First-principles data

At the BEEF-vdW level, α-TiAu (-2% isotropic strain within the (001) plane) (remark: doubtful) shows an energy relative to the unstrained cell of 5.774 meV/atom.
According to hybrid DFT (HSE06), dibarium ferrite in P4/mmm, No. 123 (uudd state) (remark: doubtful) has an energy relative to the parallel start of -118.3 meV per Fe atom.
At the DFT (LDA) level, molybdenum trisulphide in Pnma, No. 62 shows a mean electron effective mass of 1.02 m_e.
According to DFT-PBEsol, TiMo3 intermetallic in R-3m, No. 166 (-3% isotropic strain within the (11-20) plane) has a density of states within about 0.2 eV of the Fermi level of 0.801 states/eV per atom, a mean Fermi velocity of 5.264 10⁵ m/s, an energy relative to the unstrained cell of 33.17 meV/atom and a mean in-plane stress, positive in tension of -11.35 GPa.
At the DFT (LDA) level, FeRh2Se4 (iron rhodium selenide) in P-1, No. 2 (remark: doubtful: it includes the strain energy of another functional's geometry) shows a formation energy of -0.30 eV/atom.
At the PET-OMat-S (machine-learned potential) level, Y2Pt5Si2 (yttrium platinum silicide) in P4/mmm, No. 123 shows a shear modulus (Hill average) of 52.57 GPa, a Young's modulus (Hill average) of 141.7 GPa, an elastic constant C11 of 203.5 GPa, an elastic constant C12 of 102.3 GPa, an elastic constant C13 of 141.4 GPa and an elastic constant C33 of 240.2 GPa.
According to MACE-MPA-0 (machine-learned potential), MoPd2Cu in Fmmm has a shear modulus (Hill average) of 80.90 GPa, a Young's modulus (Hill average) of 212.3 GPa, an elastic constant C11 of 249.6 GPa, an elastic constant C12 of 162.8 GPa, an elastic constant C13 of 145.7 GPa and an elastic constant C33 of 291.3 GPa.
Experimentally, Sb2O3 (Pccn) has an optical gap of 3.32 eV (taking the transition as direct, at an unstated temperature, by diffuse reflectance, on a powder). At the SOGGA11-X level, diantimony trioxide in P6_3mc, No. 186 (under 8 GPa) shows a calculated smallest direct gap of 3.060 eV.
At the DFT (LDA) level, TiNbCo3Al3 intermetallic in Pmm2, No. 25 shows a calculated band gap of 0.00 eV.
At the DFT (LDA) level, phenanthrene (C14H10) (under 1 GPa) shows a calculated band gap of 2.66 eV.
As measured, Bi2O3 (phase not stated) has a band gap of 2.8 eV (n-type electrode). According to DFT (LDA), ε-bismuth trioxide (-3.6% isotropic strain within the (001) plane) has a calculated band gap of 1.91 eV.
As measured, unstrained CuWO4 (P-1) has a volume of 11.10 Å³/atom (diffraction). According to PET-OMat-S (machine-learned potential), triclinic copper(II) tungstate in P-1, No. 2 (-1.2% isotropic strain within the (001) plane) has a volume of 11.7 Å³/atom.
According to hybrid DFT (HSE06), Nb4WCr3N4 (niobium tungsten chromium nitride) in Amm2, No. 38 has a volume of 11.2 Å³/atom.
According to DFT (r2SCAN), Sn2Si11C in Imm2 has a formation energy of 0.25 eV/atom.
According to SevenNet-l3i5 (machine-learned potential), Mo2Cr2C3 (molybdenum chromium carbide) in C2/m, No. 12 ([010] axis strained uniaxially by +1.5%) has a volume of 11.0 Å³/atom.
According to PET-OMat-S (machine-learned potential), Sc2MnMoO6 (scandium manganese molybdenum oxide) in R3, No. 146 has a shear modulus (Hill average) of 54.72 GPa, a Young's modulus (Hill average) of 147.2 GPa, an elastic constant C11 of 254.9 GPa, an elastic constant C12 of 142.8 GPa, an elastic constant C13 of 110.4 GPa and an elastic constant C33 of 208.3 GPa.